We ran DFT-PBEsol on CdZn5Te6 [P3m1] and found that its calculated minimum vertical band gap is 0.913 eV.
When lead tin magnesium telluride (PbSn<sub>2</sub>Mg<sub>2</sub>Te<sub>5</sub>) [I4mm, tetragonal] is calculated with DFT-HSE06, the calculated minimum vertical band gap is 0.877 eV.
We ran DFT-PBEsol on MgBe<sub>4</sub>SSe<sub>4</sub> [R3m, rhombohedral] and found that its calculated minimum vertical band gap is 2.658 eV.
We ran SCAN on GaAlO3 [R3m] and found that its calculated minimum vertical band gap is 3.773 eV. Experimentally, GaAlO3 (alloy, R-3c) has a band gap of 6.45 eV (film, XPS energy-loss onset).
When potassium copper arsenide (K<sub>5</sub>CuAs<sub>2</sub>) [R-3m, rhombohedral] is calculated with sX-LDA, the calculated minimum vertical band gap is 0.966 eV.
When lanthanum yttrium copper oxide (La<sub>2</sub>YCu<sub>3</sub>O<sub>6</sub>) [C2/m, monoclinic] (ε<sub>biax</sub> = +1.5% in the (001) plane) is calculated with DFT (LDA), the calculated minimum vertical band gap is 2.542 eV.
We ran GLLB-SC on lead tin titanium oxide (Pb<sub>2</sub>SnTiO<sub>6</sub>) [Fm-3m, cubic] (ε<sub>biax</sub> = +2.25% in the (001) plane, all other strains zero) and found that its calculated minimum vertical band gap is 4.142 eV.
When Te<sub>2</sub>Se [R3m, rhombohedral] (ε<sub>biax</sub> = +2.4% in the (0001) plane, all other strains zero) is calculated with PBEsol+D3, the calculated minimum vertical band gap is 0.743 eV.
When Mg<sub>3</sub>Al<sub>2</sub>SiO<sub>8</sub> [Cm, monoclinic] is calculated with DFT-PBEsol, the calculated minimum vertical band gap is 3.549 eV.
We ran DFT-HSE06 on magnesium cadmium zinc selenide (Mg<sub>2</sub>CdZnSe<sub>4</sub>) [I-42m, tetragonal] and found that its calculated minimum vertical band gap is 2.688 eV.
When CO<sub>2</sub> [P4<sub>2</sub>/mnm, tetragonal] (under 1.5 GPa pressure) is calculated with r2SCAN+D3(BJ), the calculated minimum vertical band gap is 7.936 eV.
When Zn<sub>5</sub>HgSe<sub>3</sub>Te<sub>3</sub> [P3m1, trigonal] (under 1 GPa pressure) is calculated with HSE12, the calculated minimum vertical band gap is 1.565 eV and the optical transition energy (median) is 5.879 eV.
We ran DFT-HSE06 on CdZn<sub>4</sub>Se<sub>4</sub>Te [R3m, rhombohedral] and found that its calculated minimum vertical band gap is 0.680 eV.
When BeHg<sub>3</sub>STe<sub>3</sub> [Pmm2, orthorhombic] is calculated with DFT-HSE06 (remark: doubtful), the calculated minimum vertical band gap is 0.452 eV.
We ran DFT-HSE06 on LaTaO4 [Pbca] (-1.2% biaxial strain in the (001) plane) and found that its calculated minimum vertical band gap is 4.169 eV, its reciprocal of the direction-averaged inverse hole effective mass is 0.944 mₑ, its total energy per atom referenced to zero strain is 4.426 meV atom⁻¹ and its mean biaxial stress (tension positive) is -4.284 GPa.
When Rh<sub>4</sub>Sb<sub>4</sub>SeS<sub>3</sub> [R3, rhombohedral] (ε<sub>biax</sub> = +1.5% in the (0001) plane) is calculated with DFT (LDA), the calculated minimum vertical band gap is 1.102 eV.
When C<sub>4</sub>H<sub>8</sub>I<sub>4</sub>Sn [P-42<sub>1</sub>c, tetragonal] (ε<sub>biax</sub> = +1.5% in the (110) plane) is calculated with DD-r2SCANH, the calculated minimum vertical band gap is 5.656 eV.
We ran GW (G0W0 from HSE06) on C<sub>7</sub>H<sub>5</sub>As [Pc, monoclinic] and found that its calculated minimum vertical band gap is 5.297 eV.
We ran DFT-HSE06 on PbBi<sub>2</sub>Te<sub>2</sub>Se<sub>2</sub> [P2/m, monoclinic] (ε_[100] = -3%, uniaxial) and found that its calculated minimum vertical band gap is 0.748 eV.
When magnesium ytterbium tungsten oxide (Mg<sub>2</sub>YbWO<sub>6</sub>) [R3, rhombohedral] is calculated with DFT-HSE06 (remark: 4f levels left out), the calculated minimum vertical band gap is 4.938 eV.
When Sn<sub>2</sub>Ge<sub>5</sub>Te<sub>7</sub> [R-3m, rhombohedral] is calculated with DFT-r2SCAN (remark: doubtful: the gap is so narrow that the bands may be crossed or inverted), the calculated minimum vertical band gap is 0.039 eV.
We ran HSE06+D3 on C34H54Te2 [P-1] and found that its calculated minimum vertical band gap is 2.981 eV and its reciprocal of the direction-averaged inverse hole effective mass is 1.739 mₑ.
We ran DD-r2SCANH on C<sub>10</sub>H<sub>8</sub> [P2<sub>1</sub>/c, monoclinic] and found that its calculated minimum vertical band gap is 5.293 eV. When it is measured, the band gap is 5.0 eV (lower end of the quoted range of measured gaps).
We ran DFT-PBEsol on lead hafnium oxide (PbHfO<sub>3</sub>) [I4/mcm, tetragonal] and found that its calculated minimum vertical band gap is 2.245 eV. Experimentally, PbHfO3 (perovskite, Pbam) has a band gap of 3.4 eV (optical measurement).